| compound | symmetry | case | theory | remark | result | expt. |
|---|---|---|---|---|---|---|
| (311) body-centered cubic Sr surface | - | 9.4-Å-thick slab | AM05 | - | N(E) within ~0.2 eV of E<sub>F</sub> 0.832 states/eV per atom | - |
| L12 FeNi<sub>3</sub> | - | - | PET-OMat-S (machine-learned potential) | - | volume 11.0 Å³/atom | volume 11.14 Å³/atom (diffraction) |
| ZrMoP2 | P-6m2 | (11-20) surface, 6.6 Å film | DFT (PBEsol) | - | E<sub>vac</sub> − E<sub>F</sub> 3.95 eV | - |
| S<sub>3</sub>Sb<sub>2</sub> | C2/m | sheet, 1 ML | MACE-MPA-0 (machine-learned potential) | doubtful: it includes the strain energy of another functional's geometry | E<sub>form</sub> -0.22 eV/atom | - |
| NbTaTe<sub>8</sub> | P422 | neutral tantalum-on-niobium antisite, supercell size: 40 atoms, reference: pure elements | DFT (PBEsol) | - | defect formation enthalpy ΔH<sub>f</sub> 0.38 eV | - |
| rutile F<sub>2</sub>Ni | - | neutral interstitial fluorine, 24-atom supercell, Ni-rich conditions | r2SCAN+rVV10 | doubtful: it includes the strain energy of another functional's geometry | defect formation enthalpy ΔH<sub>f</sub> 4.35 eV | - |
| FePd2Ni4 | C2/m | (100) surface, 4.2 Å film | DFT (PBEsol) | - | mean nearest-neighbour distance 2.441 Å; slab thickness between the outermost nuclei 3.584 Å; smallest interatomic separation 2.354 Å | - |
| (101) phi-AgIn<sub>2</sub> surface | - | 13.4-Å-thick slab | DFT (r2SCAN) | doubtful | N(E) within ~0.2 eV of E<sub>F</sub> 0.363 states/eV per atom | - |
| (11-20) BiSeTeTl surface | R3m | 8.7-Å-thick slab | PET-OMAD-S (machine-learned potential) | - | surface energy γ 0.32 J/m2 | - |
| rock-salt CrN | Fm-3m | - | PET-OMat-S (machine-learned potential) | not the ground state | E<sub>form</sub> -0.44 eV/atom | formation enthalpy -123.5 kJ/mol, or -0.64 eV/atom (fcc, 298 K) |
| 3R-MoS<sub>2</sub> | - | sheet, N = 3 layers | non-SCC DFTB+LJ (tight binding) | - | average electron effective mass 0.60 mₑ | - |
| 6H-CdI<sub>2</sub> | P-3m1 | sheet, N = 3 layers | PBE+D3(BJ) | - | calculated energy band gap 2.20 eV | bulk CdI2 (phase not stated): band gap 3.5 eV |
| BiSbSTe2 | R3m | sheet, 2 layers | PET-OMat-S+D3(BJ) (machine-learned potential) | - | cleavage energy E<sub>cl</sub> 0.36 J/m2 | - |
| beta1-NiZn | P4/mmm | (110) surface, 9.4 Å film | DFT-LDA | - | N(E) within ~0.2 eV of E<sub>F</sub> 0.482 states/eV per atom | - |
| SSb<sub>2</sub>Sc<sub>2</sub>Se<sub>4</sub>Te | - | sheet | DFT (PBEsol) | - | lattice constant a 3.931 Å; mean nearest-neighbour distance 2.687 Å; distance between the outermost atomic planes 6.798 Å; average bond length from Te to its 3 closest atoms 2.812 Å; average bond length from S to its 3 closest atoms 2.478 Å | - |
| AlGaInSb<sub>3</sub> | Imm2 | - | DFT (PBEsol) | - | calculated energy band gap 0.19 eV | - |
| (001) InN<sub>2</sub>Sc surface | I4<sub>1</sub>/amd | 6.8-Å-thick slab | LAK | - | valence band maximum below the vacuum level 3.93 eV | - |
| CoFe<sub>3</sub>MnNi<sub>3</sub> | P-4m2 | - | DFT (r2SCAN) | doubtful: it includes the strain energy of another functional's geometry | E<sub>form</sub> -0.02 eV/atom | - |
| (100) CNNb<sub>2</sub> surface | Imm2 | 9.0-Å-thick slab | DFT (PBE) | - | mean nearest-neighbour distance 2.152 Å; slab thickness between the outermost nuclei 7.308 Å; smallest interatomic separation 2.019 Å | - |
| (010) C<sub>2</sub>TiZr surface | Pmmn | 6.8-Å-thick slab | DFT (PBE) | - | mean nearest-neighbour distance 2.199 Å; slab thickness between the outermost nuclei 4.581 Å; smallest interatomic separation 2.104 Å | - |
| (11-20) N<sub>2</sub>SiZn surface | P3m1 | 10.7-Å-thick slab | DFT (PBE) | - | valence band maximum below the vacuum level 5.04 eV | - |
| Co<sub>4</sub>GaMn<sub>2</sub>Si | R-3m | neutral manganese vacancy, supercell size: 32 atoms, reference: pure elements | DFT (PBEsol) | - | defect formation enthalpy ΔH<sub>f</sub> 2.05 eV | - |
| Ti2GeSi3 | P2/c | Nb substituting for Ti (14-fold site), 25% Nb | DFT (PBEsol) | - | N(E) within ~0.4 eV of E<sub>F</sub> 0.290 states/eV per atom | - |
| BrHgI | P-4m2 | copper incorporated on the mercury sublattice (next to 4 Br), substitution level 1/8 | PBE+D3(BJ) | doubtful: the moment doesn't fit the electron count, so bands are partly filled on this k-mesh | net magnetic moment of the simulation cell (spin only) 0.765 μB; highest spin magnetic moment among all atomic sites 0.274 μB | - |
| Ga4As3N | P-43m | - | DFT (PBE) | doubtful | N(E) within ~0.4 eV of E<sub>F</sub> 0.110 states/eV per atom | - |
| Na2CO3 | C2/m | - | HSE06@PBE | - | calculated energy band gap 5.67 eV | - |
| CaLi<sub>4</sub>MgSi<sub>2</sub> | R3m | neutral magnesium vacancy, supercell size: 32 atoms, reference: pure elements | DFT (PBEsol) | - | defect formation enthalpy ΔH<sub>f</sub> 0.22 eV | - |
| (100) low-temperature Ir<sub>2</sub>LaSi<sub>2</sub> surface | - | 8.3-Å-thick slab | DFT (PBEsol) | - | N(E) within ~0.2 eV of E<sub>F</sub> 0.438 states/eV per atom | - |
| AlAs<sub>4</sub>Ga<sub>3</sub> | Pmm2 | germanium incorporated on the aluminum sublattice, substitution level 1/4 | DFT-LDA | doubtful: it includes the strain energy of another functional's geometry | substitutional energy 1.76 eV | - |
| thortveitite-type Mn<sub>2</sub>O<sub>7</sub>V<sub>2</sub> | - | - | DFT (r2SCAN) | - | E<sub>form</sub> -2.43 eV/atom | - |
| LiLu2Pt | Fm-3m | (110) surface, 7.2 Å film | DFT (r2SCAN) | - | calculated energy band gap 0.00 eV | - |
| layered hexagonal NSc | - | - | DFT (PBE) | - | average electron effective mass 0.37 mₑ | - |